Computed values

Compound	Symmetry	System	measured	Functional	Atomic volume [A^3/atom]
CuMgAs	P4mm	-	CuMgAs (P4/nmm): volume 16.31 Å³/atom (diffraction)	r²SCAN	17
GaTb₃O₆	Cmc2₁	-	volume 13.64 Å³/atom (diffraction)	r²SCAN	13
BeNiMn₂	Pmma	-	-	r²SCAN+rVV10	12
TiSeI	Pmmn	non-spin-polarized	-	r²SCAN+rVV10	26